formula  symmetry  method  average volume per atom [Å³/atom]  expt.
NbN  I41md  CHGNet 0.3.0+D3(BJ) (machine-learned potential)  11  NbN (Fm-3m): volume = 10.50 Å³/atom (diffraction)
Cs$_{2}$Al$_{2}$As$_{2}$S  C2/m, #12  B3LYP  31  -